crystal & symmetry & functional & remark & result & measured \\
\hline
InSiSe3 & C2/m & HSE & - & theoretical minimum direct energy gap 1.68 eV; theoretical Eg^SOC 1.25 eV & - \\
Rb3CePr2S6 & C2/m & HSE & 4f levels left out & theoretical minimum direct energy gap 2.89 eV & - \\
Ba2LaCu5S6 & C2/m & HSE & - & theoretical minimum direct energy gap 2.02 eV; theoretical Eg^SOC 1.79 eV & - \\
InNb3O9 & P21 & HSE & - & theoretical minimum direct energy gap 4.42 eV; theoretical Eg^SOC 4.29 eV & - \\
SrYAuSe3 & Cmcm & HSE & - & theoretical minimum direct energy gap 2.02 eV; theoretical Eg^SOC 1.93 eV; theoretical smallest same-k valence-to-conduction gap with SOC 1.93 eV & - \\
Cs2LiGaAs2 & Ibam & HSE & - & theoretical minimum direct energy gap 1.85 eV; theoretical Eg^SOC 1.74 eV & - \\
Na3La2PuTe6 & C2/m & HSE & - & theoretical minimum direct energy gap 2.12 eV & - \\
Ag2AlSbS4 & P1 & r²SCAN & - & theoretical minimum direct energy gap 1.63 eV; theoretical Eg^SOC 1.33 eV & - \\
NaReCl6 & C2/m & r2SCAN+rVV10 & - & theoretical minimum direct energy gap 0.17 eV; theoretical Eg^SOC 0.20 eV & - \\
Rb2KAgO & P4/mmm & HSE & - & theoretical minimum direct energy gap 1.16 eV; theoretical Eg^SOC 1.07 eV & - \\
Rb3HgF6 & P21/c & HSE & - & theoretical minimum direct energy gap 1.56 eV; theoretical Eg^SOC 1.58 eV & - \\
Ba(C2H2O4)(C2O4)·2H2O & C2/c & HSE & - & theoretical minimum direct energy gap 5.12 eV; theoretical Eg^SOC 5.08 eV & - \\
LiVCoAl & F-43m & HSE & - & theoretical minimum direct energy gap 1.28 eV; theoretical Eg^SOC 0.96 eV & - \\
YBiS3 & P21/m & HSE & - & theoretical minimum direct energy gap 2.57 eV; theoretical Eg^SOC 1.83 eV; theoretical smallest same-k valence-to-conduction gap with SOC 2.18 eV & - \\
Cs2Sb3O(PO4)3 & P-1 & HSE & - & theoretical minimum direct energy gap 5.19 eV; theoretical Eg^SOC 5.10 eV; theoretical smallest same-k valence-to-conduction gap with SOC 5.16 eV & - \\
Tb6NiBr10 & P-1 & HSE & 4f levels left out & theoretical minimum direct energy gap 0.88 eV & - \\
low-temperature orthorhombic La2NiO4 & - & GW (G0W0 from r2SCAN) & - & theoretical minimum direct energy gap 3.40 eV; theoretical Eg^SOC 3.00 eV; quasiparticle renormalization factor Z at the VBM 0.72; quasiparticle residue at the bottom of the conduction band 0.80 & band gap 4.0 eV (charge-transfer gap from optical and X-ray absorption spectra) \\
BaReO4Cl & Pmn21 & HSE & - & theoretical minimum direct energy gap 4.86 eV; theoretical Eg^SOC 4.72 eV; theoretical smallest same-k valence-to-conduction gap with SOC 4.81 eV & - \\
C2H4Cl2Pt & P-1 & HSE & - & theoretical minimum direct energy gap 3.70 eV; theoretical Eg^SOC 3.57 eV; theoretical smallest same-k valence-to-conduction gap with SOC 3.60 eV & - \\
AuIn5Te8 & C2 & HSE & - & theoretical minimum direct energy gap 0.71 eV; theoretical Eg^SOC 0.54 eV; theoretical smallest same-k valence-to-conduction gap with SOC 0.54 eV & AuIn5Te8 (alloy, P-42c): band gap 0.77 eV (UV-vis absorption) \\
RbPdIrO6 & P312 & HSE & - & theoretical minimum direct energy gap 0.78 eV & - \\
SrPb3I2Br6 & C2/m & r2SCAN+rVV10 & - & theoretical minimum direct energy gap 2.93 eV; theoretical Eg^SOC 2.15 eV & - \\
Rb2CN2 & C2/m & r²SCAN & - & theoretical minimum direct energy gap 3.46 eV & - \\
KCaGeCl5 & C2/c & HSE & - & theoretical minimum direct energy gap 4.75 eV; theoretical Eg^SOC 4.69 eV & - \\
(NH4)2S2O5 & Pnma & r2SCAN+rVV10 & - & theoretical minimum direct energy gap 3.98 eV & - \\
RuSbTe & P21 & HSE & - & theoretical minimum direct energy gap 1.46 eV; theoretical Eg^SOC 1.36 eV; theoretical smallest same-k valence-to-conduction gap with SOC 1.44 eV & RuSbTe (P21/c): band gap 0.5 eV \\
LiNb3O8 & Cm & HSE & - & theoretical minimum direct energy gap 3.88 eV; theoretical Eg^SOC 3.83 eV & LiNb3O8 (P21/c): band gap 3.71 eV (powder, diffuse reflectance) \\
CsYP2Se7 & C2 & HSE & - & theoretical minimum direct energy gap 2.14 eV; theoretical Eg^SOC 2.13 eV & - \\
Rb2GaNpCl6 & P-1 & HSE & - & theoretical minimum direct energy gap 3.60 eV & - \\
Y3Ga5ZrO14 & P321 & HSE & - & theoretical minimum direct energy gap 5.53 eV; theoretical Eg^SOC 5.53 eV & - \\
C11H11FO2 & P21 & HSE & - & theoretical minimum direct energy gap 4.70 eV; theoretical Eg^SOC 4.64 eV & - \\
Sr3GaRhO6 & R-3c & HSE & - & theoretical minimum direct energy gap 4.00 eV; theoretical Eg^SOC 3.89 eV & - \\